At the optB88-vdW level, PtTe (space group R-3m) (-3.6% biaxial strain in the (10-10) plane) shows an atomic volume of 23.4 Å^3/atom. Experiment gives unstrained PtTe (R-3m) a volume of 22.65 Å³/atom (diffraction).